DFT results

CuPt-ordered In0.5Ga0.5Sb was studied in PBE, where its cell volume per atom equals 33 A^3/atom. Within r2SCAN, Mg5HgO6 (space group Cmmm, orthorhombic) (at p = 5 GPa) (remark: doubtful: the gap is so narrow that the bands may be crossed or inverted) is found to have a calculated minimum direct band gap of 3.272 eV. Within LDA, Ag3Bi (space group Pm-3m, cubic) is found to have a K0 of 104 GPa. Measurements on HFeO2 (Cmc21) at ambient pressure find a volume of 9.31 Å³/atom (diffraction). Within PET-OMat-S (machine-learned potential), HFeO2 (space group P-1, triclinic) (at p = 2 GPa) is found to have a cell volume per atom of 9 A^3/atom. Experiment gives SiC (3C (zinc blende), F-43m) at ambient pressure a highest zone-centre phonon of 797.5 cm⁻¹ (292 K, FTIR reflectance). Within PBE, β-silicon carbide (at p = 2.5 GPa) (remark: without LO-TO splitting) is found to have an ω_max(Γ) of 787 1/cm. Measurements on TiO2 (phase not stated) find a band gap of 3.2 eV. titania (space group P3221, trigonal) was studied in PBE0, where its calculated band gap Eg equals 5.7 eV. ordered In0.125Ga0.875Sb (space group P3m1, trigonal) was studied in PET-MAD-S 1.6+D3(BJ) (machine-learned potential), where its cell volume per atom equals 29 A^3/atom. Within MACE-MPA-0 (machine-learned potential), TiPb2NbO6 (space group Pmm2, orthorhombic) is found to have a formation energy from the elements of -2.3 eV atom⁻¹.